Simulation summary

CoCu₂ (P3̄m1) by BLYP → magnetic moment per atom 0.53 Bohr magnetons per atom
Ti2Rh2GaAl (P-6m2) by MACE-MPA-0 (machine-learned potential) → volume 14.9 Å³/atom
Ti₅In₂N₃ (R3̄m) by BEEF-vdW → electronic density of states near the Fermi level (within about 0.2 eV) 0.598 states/eV per atom
NbCoNiAl (P4̄3m) by DFT (r2SCAN) → spin polarization near EF -24.44 %, highest spin magnetic moment among all atomic sites 1.437 μB
Mg₂CuAlTe₄ (I4̄2m) by MACE-MPA-0 (machine-learned potential) (remark: without LO-TO splitting) → highest phonon wavenumber at q = 0 (without LO–TO splitting) 276 cm-1
CSe2 (R-3c) by SCAN+rVV10 → calculated band gap 2.35 eV
Ni₈Mg (I4/mmm) by PBEsol+DMFT → largest long-lived d-shell local moment in the paramagnetic state 0.280 μB, largest instantaneous d-shell magnetic moment 1.019 μB, ratio of the quasiparticle effective mass to the band mass 2.203
Pb₄SnSe₂Te₃ (R3̄m) by DFT (r2SCAN) → CBM effective mass 0.20 m₀
α-Bi₂SeO₅, +3% biaxial strain in the (010) plane by HSE06+D3(BJ) → calculated Eg (direct) 4.399 eV
rock-salt HgSe (Fm-3m) by hybrid DFT (HSE06) → volume 23.5 Å³/atom; vs measured: HgSe (F-43m): volume 27.98 Å³/atom (diffraction)
Pb₂Ge₃Se₅ (R3̄m) by PET-MAD-S 1.6 (machine-learned potential) → ΔEf -0.33 eV per atom
Cd2SeTe, sheet by DFT (r2SCAN) → work function 4.71 eV